| Crystal | Space group | System | Theory | Remark | Result | experimental value |
|---|---|---|---|---|---|---|
| Sc2PbHfO6 | R3 | - | r²SCAN+rVV10 | - | calculated widest gap in the density of states around EF 3.557 eV; calculated occupied-unoccupied gap 3.557 eV | - |
| Ga4NP2As | P-4m2 | - | HSE06 | - | calculated widest gap in the density of states around EF 1.071 eV; calculated occupied-unoccupied gap 1.071 eV | - |
| Mo3S2Se4 | - | Va_{Se}^{0} (site 1 of 4) in a sheet, 27-site supercell | EV93 | - | calculated widest gap in the density of states around EF 1.073 eV; calculated occupied-unoccupied gap 1.073 eV | - |
| rutile germanium dioxide | P4_2/mnm | Rh_{Ge}, substituted fraction x = 1/8 | r²SCAN+D3(BJ)-ATM | - | calculated widest gap in the density of states around EF 1.522 eV; calculated occupied-unoccupied gap 0.234 eV | undoped GeO2 (rutile, P42/mnm): band gap = 4.68 eV (10 K, optical absorption) |
| 2H-BaNiO3 | P63/mmc | - | HSE06 | - | calculated widest gap in the density of states around EF 3.169 eV; calculated occupied-unoccupied gap 3.169 eV | - |
| silver arsenate | R3c | P_{O} (1-fold site), substituted fraction x = 1/16 | rMS-RPBEl | - | calculated widest gap in the density of states around EF 0.308 eV; calculated occupied-unoccupied gap 0.000 eV | undoped Ag3AsO4 (P-43n): band gap = 1.55 eV (powder, diffuse reflectance) |
| Sn2TeSe6 | - | Te_{Sn}^{0} in a sheet, 27-site supercell | HSE06 | doubtful | calculated widest gap in the density of states around EF 1.107 eV; calculated occupied-unoccupied gap 1.107 eV | - |
| ScCu4In3O8 | P2/m | - | SG4 | - | calculated widest gap in the density of states around EF 0.633 eV; calculated occupied-unoccupied gap 0.633 eV | - |
| CaPS3 | P2_1/c | I_{S} (site 3 of 3), substituted fraction x = 1/24 | PBEsol | - | calculated widest gap in the density of states around EF 1.456 eV; calculated occupied-unoccupied gap 0.329 eV | - |
| NiC2N2S2 | C2/m | neutral C interstitial, 42-atom cell | DD-r²SCANH | - | calculated widest gap in the density of states around EF 1.806 eV; calculated occupied-unoccupied gap 1.806 eV; net spin magnetic moment per cell 10 μ_B; maximum spin magnetic moment on a single atom 1.575 μ_B | undoped NiC2N2S2 (C2/m): band gap = 2.5 eV (powder, diffuse reflectance) |
| rutile tin dioxide | - | Si_{O}, substituted fraction x = 1/16 | r²SCAN+D3(BJ)-ATM | - | calculated widest gap in the density of states around EF 1.344 eV; calculated occupied-unoccupied gap 0.285 eV | undoped SnO2 (P42/mnm): band gap = 3.64 eV |
| Ru2As3P | Pm | Co_{Ru} (next to 5 As and 1 P), substituted fraction x = 1/8 | HISS | - | calculated widest gap in the density of states around EF 1.033 eV; calculated occupied-unoccupied gap 1.033 eV; net spin magnetic moment per cell 1 μ_B; maximum spin magnetic moment on a single atom 1.301 μ_B | - |